- ScTiSi (space group P4/nmm): DFT-PBEsol mean density of states in a window of roughly ±0.2 eV centred on E_F 0.865 states/eV per atom, isotropic shear modulus μ (Hill approximation) 51.61 GPa, E_VRH 133.7 GPa, second-order elastic constant C11 142.2 GPa, second-order elastic constant C12 107.1 GPa, second-order elastic constant C13 63.44 GPa
- monoclinic B5P2AsSb2 (space group #5): HLE17 directionally averaged hole effective mass (harmonic mean) 0.320 m_0
- orthorhombic HfSiGe2O8 (space group #65): DFT-PBEsol bulk modulus 236 GPa
- trigonal IrSF (space group #156), P = 6 GPa: optPBE-vdW frequency of the lowest Γ-point optical mode (negative values denote imaginary frequencies) 244.0 cm⁻¹
- trigonal SnGe4Si7 (space group #156): DFT-PBEsol bulk modulus 78 GPa
- tetragonal Ta2Si (space group #140), (110) plane strained biaxially by +1.2%: DFT-PBEsol mean density of states in a window of roughly ±0.2 eV centred on E_F 0.560 states/eV per atom, energy relative to the unstrained structure 5.921 meV atom⁻¹, direction-averaged in-plane stress σ_ip (positive for tension) 4.795 GPa
- monoclinic Zr4P2Se3S (space group #6): MS-B86bl (remark: doubtful) mean density of states in a window of roughly ±0.2 eV centred on E_F 0.342 states/eV per atom
- rhombohedral InAgSe2 (space group #166), (11-20) plane strained biaxially by +0.75%: DFT-HSE06 volume 22.9 A^3/atom; vs measured: unstrained InAgSe2 (I-42d): volume = 27.00 Å³/atom (diffraction)
- Cu3Sn (space group P63/mmc), -1.5% biaxial strain in the (11-20) plane: DFT-PBEsol volume 13.7 A^3/atom; vs measured: unstrained Cu3Sn (Cmcm): volume = 14.29 Å³/atom (293 K, diffraction)
- orthorhombic Ge2CN4 (space group #41), fixed Si2CN4 cell: RS-DDH calculated direct band gap 6.317 eV
- Hf3Mo (space group Immm): DFT-r2SCAN volume 20.4 A^3/atom
- wurtzite ZnSe (space group #186), (11-20) plane strained biaxially by +1%: DD-RSH-CAM calculated VBM–CBM gap 2.75 eV; vs measured: unstrained ZnSe (wurtzite, P63mc): band gap = 2.83 eV
- monoclinic TiAl4O8 (space group #12): DFT-HSE06 calculated VBM–CBM gap 4.17 eV
- Sr2Bi2O7 (space group Imma), +0.5% biaxial strain in the (010) plane: DFT-HSE06 (remark: without LO-TO splitting) highest optical phonon frequency at Γ 707 cm⁻¹
- orthorhombic VNbC (space group #65): HISS mean density of states in a window of roughly ±0.2 eV centred on E_F 0.383 states/eV per atom
- CsRb2NbSe3Te (space group Cm), +3% uniaxial strain along [010], other dimensions held: DFT-HSE06 mean nearest-neighbor separation 2.840 Å, minimum distance from Rb to its nearest neighbors 3.425 Å, longest Rb–X distance (X = first-shell neighbor) 3.850 Å
- LuAlO3 (space group R-3c): rMS-RPBEl volume 10.1 A^3/atom
- L12 Al3Ta: DFT-r2SCAN (remark: without LO-TO splitting) highest optical phonon frequency at Γ 346 cm⁻¹
- orthorhombic Pt2Ta (space group #71): RPA@r2SCAN ΔH_f -0.80 eV atom⁻¹
- tetragonal AuLaOSe (space group #129): DD-RSH-CAM calculated VBM–CBM gap 1.61 eV
- rhombohedral In4Te2SeS (space group #160): r2SCAN+D3(BJ) directionally averaged hole effective mass (harmonic mean) 0.187 m_0
- TaWMo2S8 (space group P3m1), +0.5% biaxial strain in the (0001) plane: r2SCAN+D3(BJ) ε_⊥ (normal to the (0001) plane) -0.164 %
- orthorhombic CuV3 (space group #65): DFT-r2SCAN λ 0.616, electron mean free path at room temperature 3.474 nm
- tetragonal HgCa2NSb (space group #123): vdW-DF3-opt2 frequency of the lowest Γ-point optical mode (negative values denote imaginary frequencies) 40.94 cm⁻¹